Calculations on zinc blende ZnS (uniaxial strain ε = +0.5% along [111]) with DFT (PBEsol) yield a lattice constant a of 5.363 Å, a density of 4.195 g/cm³, a mean distance to the nearest neighbour of 2.322 Å, a shortest distance from Zn to its first shell of neighbours of 2.322 Å, a longest distance from Zn to its first shell of neighbours of 2.325 Å and a mean transverse strain of -0.123 %. When unstrained ZnS (zinc blende, F-43m) is measured, the density is 4.1 g/cm³ (average for mineral). When unstrained ZnS (zincblende, F-43m) is measured, a = 5.423 Å (298 K).
Calculations on Rb (No. 229) (P = 4.5 GPa) with PBE+SOC yield a density of states within about 0.2 eV of the Fermi level of 0.937 states/eV per atom and a mean Fermi velocity of 5.643 10⁵ m/s.
With DFT (PBEsol), we obtain for TaW₃ (No. 221) (with the lattice vectors of TaCo₃) (remark: without LO-TO splitting) a highest zone-center phonon of 361 cm⁻¹.
Calculations on gamma-LiBO₂ with PW91 yield a theoretical smallest direct gap of 7.505 eV. Experiment gives LiBO2 (P21/c) an optical gap of 7.56 eV (vacuum-UV transmission cutoff).